Calculated properties

MgZn2O3 (P3m1) | DFT (PBE) | hole effective mass (harmonic mean over directions): 0.755 mₑ
Ag9In2Sn (P-3m1) | SCAN (remark: doubtful: it includes the strain energy of another functional's geometry) | formation energy from the elements: -0.01 eV/atom
SnSiO4 (I4_1md, tetragonal) | HSE06@PBE | computed E_g^dir: 4.563 eV
TaPtTe4 (P2/m) | PBE+D3(BJ) | volumetric mass density: 9.500 g cm⁻³ | mean NN distance: 2.732 Å | cell parameter a: 5.801 Å | b: 3.837 Å | unit-cell parameter c: 6.963 Å | lattice angle β of the conventional cell: 91.12 °
Li2VNbO6 (R-3), on the lattice of Li2TaNbO6 | DFT (PBEsol) | computed band-gap energy: 1.10 eV
GaBAsP (R3m, rhombohedral), +1.5% uniaxial strain along [1-100] | HSE06@PBE | computed E_g^dir: 1.841 eV
chlorargyrite (AgCl), -3% biaxial strain in the (110) plane | GFN1-xTB (tight binding) | E_strain: 6.242 meV atom⁻¹ | mean biaxial stress (tension positive): -1.549 GPa
Li2TaNbO6 (R-3, rhombohedral), at 6 GPa | DFT (PBE) | hole effective mass (harmonic mean over directions): 1.616 mₑ
3R-WS2 | rev-vdW-DF2 | computed band-gap energy: 1.00 eV; vs measured: optical gap 2.07 eV (3R)
Mo2SSe3 (P3m1, trigonal) | GFN1-xTB (tight binding) (remark: doubtful: it relaxed to a cell whose proportions differ from the given one's by over 8%) | volume per atom: 19.6 Å³ per atom
cubic Ba2BiTaO6, +0.8% biaxial strain in the (001) plane | DFT (PBE) | computed band-gap energy: 2.71 eV; vs measured: Ba2BiTaO6 (R-3): band gap 3.2 eV (film, 40 nm, optical absorption)
GeSb2Te4, 2D form | DFT (PBEsol) (remark: doubtful) | CBM depth below vacuum: 4.71 eV
rock-salt PbSe (Fm-3m, cubic) | DFT (PBEsol) | volumetric mass density: 8.364 g cm⁻³ | mean NN distance: 3.051 Å | cell parameter a: 6.103 Å | average distance from the Pb site to its 6 nearest neighbors: 3.051 Å; vs measured: density 8.3 g/cm³ (rock salt, 300 K), a = 6.12 Å (cubic, 298 K)
WPtS4 (P2/m, monoclinic) | PBE+D3(BJ) | DOS within ~0.2 eV of E_F: 0.463 states/eV per atom
Sc3CoB2C2 (Imm2, orthorhombic), -0.5% biaxial strain in the (010) plane | DFT-LDA | DOS within ~0.2 eV of E_F: 0.653 states/eV per atom
MgZn4O5 (C2/m, monoclinic), -1% biaxial strain in the (001) plane | DFT (r2SCAN) | cell parameter a: 9.878 Å | b: 2.982 Å | unit-cell parameter c: 7.389 Å | volumetric mass density: 6.370 g cm⁻³ | mean NN distance: 2.104 Å | shortest center-to-vertex distance in the Zn coordination polyhedron: 2.110 Å
WMo2N3 (P-6m2, hexagonal) | PW91 (remark: doubtful: it includes the strain energy of another functional's geometry) | formation energy from the elements: -0.36 eV/atom
TiO2 (Fd-3m, cubic), +1.2% biaxial strain in the (001) plane | GFN1-xTB (tight binding) (remark: doubtful) | hole effective mass (harmonic mean over directions): 2.286 mₑ; vs measured: unstrained TiO2 (anatase, I41/amd): hole mass 0.8 m_e
Sc2GaN3 (P-3m1, trigonal), on the lattice of Sc2AlN3 | SevenNet-l3i5 (machine-learned potential) (remark: without LO-TO splitting) | top zone-centre optical mode: 690 cm-1
2H-MoSe2, at 1 GPa | rev-vdW-DF2 | volume per atom: 20.0 Å³ per atom
fcc Ca | DFT (PBE) | cell parameter a: 5.528 Å | volumetric mass density: 1.576 g cm⁻³ | mean NN distance: 3.909 Å | shortest center-to-vertex distance in the Ca coordination polyhedron: 3.909 Å | longest Ca bond length in the first coordination shell: 3.909 Å; vs measured: a = 5.59 Å, density 1.55 g/cm³ (α, 300 K)
HfZr3N4 (Cmmm) | DFT (PBEsol) | volumetric mass density: 9.022 g cm⁻³ | mean NN distance: 2.253 Å | cell parameter a: 6.424 Å | b: 9.077 Å | unit-cell parameter c: 3.208 Å | average distance from the Zr site to its 6 nearest neighbors: 2.281 Å
TaTiN2 (P-6m2, hexagonal) | MACE-MPA-0 (machine-learned potential) | formation energy from the elements: -1.27 eV/atom
MnSb (P63/mmc) | RPBE | DOS within ~0.2 eV of E_F: 0.546 states/eV per atom | spin polarization near E_F: -4.65 % | maximum site-projected spin moment: 3.561 Bohr magnetons; vs measured: ordered moment 3.3 μB (powder, for Mn, 293 K, form factor extrapolated to H = 0, neutron diffraction)